Calculated properties

SiGeO4 (space group I-4) by PET-OMAD-S (machine-learned potential) => volume 15.5 Å³ per atom
Ti6C2N (space group P42/mnm) by DFT (r2SCAN) => volume 12.8 Å³ per atom
monoclinic Hf2SeTe3 (space group Pm, #6) by r²SCAN+D3(BJ) => volume 29.6 Å³ per atom
tetragonal AgZnPS4 (space group I-4, #82) by DFT (r2SCAN) => volume 22.2 Å³ per atom; vs experimental value: AgZnPS4 (Pna21): volume = 20.59 Å³/atom (diffraction)
orthorhombic YNi2Zn (space group Pmma, #51) by PET-OMat-S (machine-learned potential) => volume 16.1 Å³ per atom
CoCuAl2 (space group Cmme) by DFT (r2SCAN) => volume 12.1 Å³ per atom
hexagonal ZrPdAg (space group P6_3/mmc, #194) by MACE-MPA-0 (machine-learned potential) => volume 18.5 Å³ per atom
monoclinic ZrNbO4F (space group C2/m, #12) by hybrid DFT (HSE06) => volume 18.3 Å³ per atom
GaTeSiAs (space group P3m1) by r²SCAN+D3(BJ) => volume 26.2 Å³ per atom
monoclinic iron(II) niobate (FeNb2O6) (space group C2/m, #12) by PET-OMat-S (machine-learned potential) => volume 13.1 Å³ per atom; vs experimental value: FeNb2O6 (Pbcn): volume = 11.47 Å³/atom (diffraction)
Zr2WCr2Mo (space group C2/m) by DFT (r2SCAN) => volume 16.7 Å³ per atom
tetragonal GdMn2Si2 (space group I4/mmm, #139) by SevenNet-0 (machine-learned potential) => volume 15.9 Å³ per atom
orthorhombic Hf3MnN (space group Cmcm, #63) by SevenNet-0 (machine-learned potential) (remark: doubtful: it relaxed to a cell whose proportions differ from the given one's by over 8%) => volume 15.8 Å³ per atom
tetragonal silver antimony sulfide (AgSbS2) (space group P4mm, #99) by DFT-PBEsol => volume 21.1 Å³ per atom; vs experimental value: AgSbS2 (C2/c): volume = 23.17 Å³/atom (diffraction)
monoclinic NaAgZnCdIn2S6 (space group Pm, #6) by PET-MAD-S 1.6 (machine-learned potential) => volume 24.5 Å³ per atom
monoclinic MnPdTe4 (space group C2/m, #12) by MACE-MPA-0 (machine-learned potential) => volume 25.9 Å³ per atom
InGa3Se4 (space group P2/m) by HSE06+D3 => volume 26.4 Å³ per atom
orthorhombic SrCa3Sc2Ag8Ge6 (space group Fmm2, #42) by PET-MAD-S 1.6 (machine-learned potential) => volume 21.5 Å³ per atom
monoclinic Sc6HfZrO12 (space group Pm, #6) by DFT-PBEsol => volume 10.9 Å³ per atom
orthorhombic TaTi4WRu6 (space group Imm2, #44) by hybrid DFT (HSE06) => volume 14.5 Å³ per atom
LaVO4 (space group P4/nbm) by DFT (r2SCAN) => volume 13.4 Å³ per atom; vs experimental value: LaVO4 (P21/c): volume = 13.90 Å³/atom (293 K, diffraction)
orthorhombic PbSnSTe (space group Pmm2, #25) by SG4 => volume 28.1 Å³ per atom
orthorhombic Ru3NiAl6 (space group Amm2, #38) by DFT (r2SCAN) => volume 13.3 Å³ per atom
tetragonal PdZnIn4 (space group P4/mmm, #123) by PET-OMat-S (machine-learned potential) => volume 23.6 Å³ per atom